Simulation summary

r2SCAN+rVV10 gives a neutral Se vacancy (next to 3 W) in HfWS2Se2 [P3m1] (24-atom cell, from the pure elements) (remark: doubtful: it includes the strain energy of another functional's geometry) a defect formation energy of 4.11 eV.
revPBE predicts that Ta2VC3 [P-3m1] (remark: doubtful: it includes the strain energy of another functional's geometry) has an energy of formation of -0.60 eV/atom.
vdW-DF-cx predicts that a sheet of HfSe2 has an electron affinity of 5.04 eV.
DFT (PBEsol) gives In2TeS2 [Cc] a volume of 28.7 Å³/atom.
PBE+D3 gives AuCuSn2 [Pnnm] a volume of 21.0 Å³/atom.
DFT (PBEsol) predicts that Hf2Ti2C3N [R-3m] has a volume of 10.9 Å³/atom.
SevenNet-0 (machine-learned potential) gives the orthorhombic lanthanum tantalate(010) surface (22.5 Å film) a surface energy of 0.73 J/m2.
DFT (LDA) gives a nanosheet of MoSeTe [P-3m1] (1 layer) a calculated smallest direct gap of 1.372 eV.
PET-OMat-S (machine-learned potential) predicts that Ni2Fe [I4/mmm] has a volume of 11.0 Å³/atom.
DFT (PBE) gives Zn3CdMgSe5 [R3m] a lattice constant a of 4.155 Å and a lattice constant c of 51.13 Å.
hybrid DFT (HSE06) predicts that the Pb3S2Se(100) surface [C2/m] (6.4 Å film) has an ionization energy of 4.72 eV.
r2SCAN+rVV10 predicts that a sheet of GeBiSbTe4 [R3m] (2 layers) has a cleavage energy of 0.31 J/m2.
revPBE+D3(BJ) predicts that AuCuInSn [P3m1] (remark: doubtful: it includes the strain energy of another functional's geometry) has an energy of mixing from AuCuSn2 and AuCuIn2 in the P-3m1 structure of -17.21 meV/atom.
PW91 gives a neutral missing silicon atom (v_Si) in ordered Sn0.5Si0.5O2 [C2221] (24-atom cell) a calculated widest gap near the Fermi level of 1.096 eV and a calculated gap between filled and empty levels of 1.096 eV.
DFT (PBE) predicts that phosphorus substituting for boron (P_B) in hexagonal tantalum diboride (under +0.75% of biaxial strain in the (0001) plane, 25% P) has a density of states within about 0.4 eV of the Fermi level of 0.335 states/eV per atom.
DFT (PBEsol) gives the Ta2S5(010) surface [Pmmn] (21.9 Å film) a surface energy of 0.58 J/m2.
r2SCAN+D3(BJ) predicts that a nanosheet of ordered In0.5Ga0.5S [P63mc] (3 layers) has a mean distance to the nearest neighbour of 2.429 Å, a height between the outermost atoms of 20.93 Å and a mean spacing of the layers of 8.019 Å.
PET-OMat-S (machine-learned potential) predicts that ordered Hf2.5Zr0.5N4 [R-3m] has a shear modulus (Hill average) of 78.74 GPa, a Young's modulus (Hill average) of 209.6 GPa, a highest zone-centre vibration of the computed cell of 786.0 cm⁻¹, an energy of mixing from Hf3N4 and Zr3N4 in the Fd-3m structure of 4.985 meV/atom, a Poisson's ratio (Hill average) of 0.331 and a longitudinal speed of sound in a polycrystal of 5.664 km/s.
RPBE predicts that Si3As4 [P-43m] has a bulk modulus of 53 GPa.
Experimentally, CaRuO3 (Pnma) has a volume of 11.29 Å³/atom (diffraction). MACE-MPA-0 (machine-learned potential) predicts that calcium ruthenium trioxide (CaRuO3) [I4/mcm] has a volume of 11.8 Å³/atom.
PBE+D3(BJ) gives the (11-20) surface of CdZnS2 [R3m] (4.0 Å film) an electron affinity of 3.69 eV.
DFT (LDA) predicts that a sheet of SnF4 [I4/mmm] (3 layers) has an ionization energy of 10.98 eV.
DFT (PBE) predicts that fluorine substituting for oxygen (F_O) in Ba3BAsO3 [P63/mmc] (16.7% F) has a lattice constant a of 5.575 Å, a lattice constant c of 14.00 Å, a mean distance from the doped site to its nearest neighbour of 1.505 Å and a change in volume per atom of 0.800 %.
DFT (r2SCAN) gives a sheet of Si2Ge2H (with Br for the outermost H) a calculated band gap of 0.52 eV.
DFT (LDA) predicts that W4BO [I-4m2] has a density of states within about 0.2 eV of the Fermi level of 0.462 states/eV per atom.
DFT (PBE) gives a (11-20)-oriented surface of calcium digermanide (CaGe2) [P-3m1] (18.3 Å film) (remark: doubtful: the k-mesh, or the interpolation on it, may be too coarse) a work function of 3.87 eV.
In the lab, undoped Mg3Sb2 (hexagonal, P-3m1) shows a band gap of 0.82 eV. mBJ gives silver substituting for magnesium (Ag_Mg) (7-fold site) in magnesium antimonide (Mg3Sb2) [P-3m1] (1 in 18) a calculated widest gap near the Fermi level of 0.569 eV and a calculated gap between filled and empty levels of 0.000 eV.
PBE+rVV10L gives a neutral Cu interstitial in W2S3Se [P3m1] (under +1% of biaxial strain in the (0001) plane, 24-atom cell) a calculated widest gap near the Fermi level of 0.477 eV and a calculated gap between filled and empty levels of 0.000 eV.
PET-MAD-S 1.6 (machine-learned potential) predicts that BaRbI3 [Pnma] has a shear modulus (Hill average) of 6.07 GPa, a Young's modulus (Hill average) of 15.68 GPa, a highest zone-centre vibration of the computed cell of 126.0 cm⁻¹, a Poisson's ratio (Hill average) of 0.292, a longitudinal speed of sound in a polycrystal of 2.206 km/s and a transverse speed of sound in a polycrystal of 1.196 km/s.
DFT (r2SCAN) predicts that NiCoGeSi [P21] (remark: doubtful: it includes the strain energy of another functional's geometry) has an energy of formation of -0.23 eV/atom.
DFT (r2SCAN) predicts that tellurium substituting for antimony (Te_Sb) (site 3 of 6) in ordered In0.5Ga0.5Sb [Cm] (16.7% Te) has a lattice constant a of 23.63 Å, a lattice constant b of 4.524 Å, a lattice constant c of 7.852 Å, a mean distance from the doped site to its 4 nearest neighbours of 2.853 Å and a change in volume per atom of 3.176 %.
rev-vdW-DF2 predicts that a neutral missing selenium atom (v_Se) in Mo2S2SeTe [P3m1] (24-atom cell) has a mean outward shift of the defect site's first shell of neighbours of -0.028 Å and a largest shift of a host atom of 0.041 Å.